Relaxed structures from a DFT study of Au on Ti's site in TiO2 (P42/mnm)

They can include metastable forms and reference structures, such as a clean host or a free molecule. Learned potentials proposed many of the starting structures, and made any amorphous part.

A periodic cell (AuO52Ti25, charge -1), relaxed in r2SCAN with forces of up to 0.23 eV/Å left:
78
Lattice="9.1927 0 -2.9531 0 4.5963 -8.8593 4.5963 9.1927 0" pbc="T T T"
Ti 11.459 11.453 -10.351
O 8.265 5.514 -10.264
Ti 6.873 6.904 -10.349
O 10.089 8.286 -10.318
O 8.272 10.067 -10.327
O 10.068 12.872 -10.324
Ti 4.617 4.609 -8.86
O 5.983 6.003 -8.856
O 10.608 6.001 -8.861
O 1.577 6.142 -8.856
O 7.791 7.784 -8.857
O 3.271 7.881 -8.856
Ti 4.618 9.211 -8.864
O 5.997 10.631 -8.854
O 7.795 12.411 -8.856
O 12.368 12.377 -8.863
Ti 9.199 4.603 -8.841
Ti 9.203 9.174 -8.85
O 10.558 10.562 -8.818
O 5.499 3.7 -7.384
O 3.724 5.515 -7.371
O 8.276 5.489 -7.377
Ti 2.337 6.924 -7.383
Ti 6.914 6.901 -7.379
O 5.523 8.317 -7.383
O 10.082 8.28 -7.375
O 3.706 10.1 -7.37
O 8.277 10.079 -7.377
O 12.904 10.106 -7.387
Ti 6.929 11.486 -7.375
Ti 11.509 11.492 -7.402
O 0.919 3.671 -7.31
O 3.216 3.208 -5.901
O 7.786 3.188 -5.913
Ti 4.596 4.592 -5.915
Ti 9.187 4.59 -5.892
O 5.994 6.003 -5.906
O 10.564 5.963 -5.948
O 3.23 7.826 -5.864
O 7.799 7.785 -5.905
Ti 4.606 9.201 -5.919
Ti 9.201 9.198 -5.897
O 6.008 10.601 -5.898
O 10.577 10.581 -5.91
O 12.874 10.117 -4.502
Ti 2.287 2.297 -4.411
Ti 6.866 2.303 -4.437
O 0.889 3.683 -4.425
O 5.516 3.709 -4.435
O 10.087 3.688 -4.442
O 3.712 5.508 -4.436
O 8.27 5.472 -4.429
Ti 2.303 6.895 -4.428
Ti 6.881 6.888 -4.434
Ti 11.457 6.863 -4.428
O 5.517 8.3 -4.434
O 10.069 8.274 -4.441
O 8.294 10.088 -4.427
O 5.997 1.377 -2.956
O 3.236 3.226 -2.993
O 7.796 3.157 -2.957
Ti 4.591 4.614 -2.961
O 10.522 5.907 -2.956
O 6.002 6.004 -2.955
O 12.216 7.647 -2.956
O 3.186 7.787 -2.951
O 7.81 7.785 -2.955
Ti 4.599 9.187 -2.97
Ti 9.175 9.178 -2.951
O 1.425 1.411 -2.949
Ti 9.176 4.575 -2.947
O 3.724 0.916 -1.487
Ti 2.334 2.335 -1.461
O 5.522 3.722 -1.485
O 3.705 5.503 -1.494
Ti 6.919 6.88 -1.463
O 5.527 8.273 -1.547
Au 0.002 -0.001 0
